Simulation summary

Within r²SCAN, CrVO4-type gallium phosphate is found to have a bulk modulus B_0 of 123 GPa.

AlGaNi₃Zn (P3m1) was studied in r²SCAN, where its bulk modulus B_0 equals 174 GPa.

Within r²SCAN, F₁₂LiMg₄Rh (I4₁md) is found to have a bulk modulus B_0 of 89 GPa.

Within r2SCAN+rVV10, Ca₂GeI₂Sr (C2) is found to have a bulk modulus B_0 of 26 GPa.

Nb₂PS₂ (P6₃/mmc) was studied in r2SCAN+rVV10, where its bulk modulus B_0 equals 74 GPa.

Within r2SCAN+U, Al₇Cr₇O₄₈Sb₈SnTl (C2) is found to have a bulk modulus B_0 of 226 GPa.

As₂S₂Zn₃ (I4₁/amd) was studied in r2SCAN+rVV10, where its bulk modulus B_0 equals 74 GPa.

Experimentally, SrMnO3 (4-layer polytype, P63/mmc) has a bulk modulus of 115.6 GPa (powder, synchrotron XRD in diamond anvil cell). strontium manganite (SrMnO₃) (Pnma) was studied in r2SCAN+rVV10, where its bulk modulus B_0 equals 91 GPa.

Within r2SCAN+rVV10, CsHf₃N₅Zr (R3m) is found to have a bulk modulus B_0 of 173 GPa.

Cd₃Te₄Zn (I4̄2m) was studied in r2SCAN+rVV10, where its bulk modulus B_0 equals 45 GPa.

As₂MnO₄ (P2₁/c) was studied in r2SCAN+U+rVV10, where its bulk modulus B_0 equals 32 GPa.

NiPt₂Sc (P4/mmm) was studied in r²SCAN, where its bulk modulus B_0 equals 198 GPa.

Li3OCl (Pm-3m) was studied in r²SCAN, where its bulk modulus B_0 equals 57 GPa.

Fe₄Ni₅S₄ (I4/m) was studied in r²SCAN, where its bulk modulus B_0 equals 72 GPa.

Within r²SCAN, isomertieite (As₂Pd₁₁Sb₂) is found to have a bulk modulus B_0 of 163 GPa.

BiFeO4 (I41md) was studied in r2SCAN+U, where its bulk modulus B_0 equals 169 GPa.